LMBJ predicts that ordered Mg₀.₂₅Cd₀.₂₅Zn₀.₅Se₀.₅S₀.₅ [C2] (under biaxial strain of -2.25% in the (001) plane, other dimensions fixed) has a calculated lowest direct band-gap energy E_dir of 3.260 eV. HSE06 hybrid DFT predicts that ordered Ca₄Sn₀.₅Ge₀.₅P [I4/mmm] (at 1 GPa) (remark: without LO-TO splitting) has a highest Γ-point phonon frequency of 230 cm⁻¹. PET-OMat-S (machine-learned potential) predicts that PbGe₄SSe₄ [R3m] has a lowest optical phonon frequency at Γ (imaginary shown as negative) of 30.80 cm⁻¹. BEEF-vdW predicts that Ag₆Mg₂B [Fm3̄m] (remark: without LO-TO splitting) has a highest Γ-point phonon frequency of 456 cm⁻¹. DFT (PBEsol) gives Ag₄CdCa [F4̄3m] an electron-phonon resistivity at 300 K of 14.2 μΩ-cm. SevenNet-l3i5 (machine-learned potential) predicts that Pb2Hg3Te5 [I-4m2] (on the lattice of Cd2Hg3Te5) (remark: without LO-TO splitting) has a highest Γ-point phonon frequency of 136 cm⁻¹. rVV10 gives Hf₃S₅Te [R3] a bulk modulus B0 of 34 GPa. HSE06 hybrid DFT predicts that hcp Ag [P63/mmc] has a mean density of states in a window of roughly ±0.4 eV centred on EF of 0.252 states/eV per atom and an ω_max(Γ) of the simulation cell of 156.9 cm⁻¹. DFT (PBEsol) gives ordered Zr₀.₅Ti₀.₅GeTe [P4mm] a calculated Eg of 0.00 eV. HSE06 hybrid DFT predicts that Ag₃PS₄ [P4̄3m] has a conduction-band effective mass of 0.36 m₀. HSE06 hybrid DFT predicts that Sn₈AuAgIr₂ [I4/mmm] has a V/N of 23.1 Å³/atom. PET-OMAD-S (machine-learned potential) predicts that MoSi₅C₆ [P3m1] has a lowest optical phonon frequency at Γ (imaginary shown as negative) of 87.33 cm⁻¹. DFT (PBEsol) predicts that LuYNaF₇ [Amm2] has a conduction-band effective mass of 0.62 m₀. r2SCAN meta-GGA gives MgZn3Te4 [P-43m] a lowest optical phonon frequency at Γ (imaginary shown as negative) of 55.76 cm⁻¹, an average high-frequency dielectric constant of 7.030, a zero-frequency electronic refractive index (directional average) of 2.651 and an optical birefringence (extraordinary minus ordinary) of 0.000. HSE06 hybrid DFT gives AgPtTi [I4mm] (using the TiNiAg cell parameters) a calculated Eg of 0.00 eV. r2SCAN meta-GGA predicts that KLiBe2Sb2 [P-3m1] has an enthalpy of formation of -0.32 eV atom⁻¹. PET-MAD-S 1.6 (machine-learned potential) gives ordered NaSn₀.₅Ge₀.₅Cl₃ [R3] a V/N of 30.5 Å³/atom. r2SCAN meta-GGA gives ordered Ca₂SiSe₃.₅S₀.₅ [Pm] (under biaxial strain of +1.6% in the (100) plane) an a-axis length of 6.165 angstrom, a b of 10.07 angstrom, a c-axis lattice parameter of 6.336 angstrom, a ρ of 3.634 g/cm³, a mean nearest-neighbour distance of 2.420 angstrom and a shortest bond length from Se to its first coordination sphere of 2.271 angstrom. optB86b-vdW predicts that Sn2SSeTe2 [P3m1] (+2% biaxial strain in the (0001) plane, other dimensions held) has a calculated Eg of 0.00 eV. r2SCAN+D3(BJ)-ATM predicts that bismuthinite (Bi₂S₃) [Pnma] (-0.8% axial strain in the [001] direction) has a V/N of 25.1 Å³/atom. When unstrained Bi2S3 (Pnma) is measured, the volume is 25.36 Å³/atom (diffraction). r2SCAN meta-GGA gives TlNb₈ [Fmmm] a lowest optical phonon frequency at Γ (imaginary shown as negative) of 70.03 cm⁻¹. DFT (PBEsol) predicts that HfZrAg [P4/nmm] has a mean density of states in a window of roughly ±0.2 eV centred on EF of 0.943 states/eV per atom, a shear modulus (VRH average) of 44.46 GPa, an isotropic Young's modulus in the Voigt–Reuss–Hill (VRH) scheme of 117.7 GPa, an elastic stiffness c11 of 153.3 GPa, an elastic stiffness c12 of 93.44 GPa and an elastic stiffness c13 of 97.06 GPa. HSE06 hybrid DFT predicts that SnNbSr₂O₆ [I4/m] has a lowest optical phonon frequency at Γ (imaginary shown as negative) of -99.07 cm⁻¹. r2SCAN meta-GGA gives TiN [P6₃/mmc] (hexagonal wurtzite as starting point) a V/N of 11.1 Å³/atom. In experiments on TiN (Fm-3m), the volume is 9.49 Å³/atom (diffraction).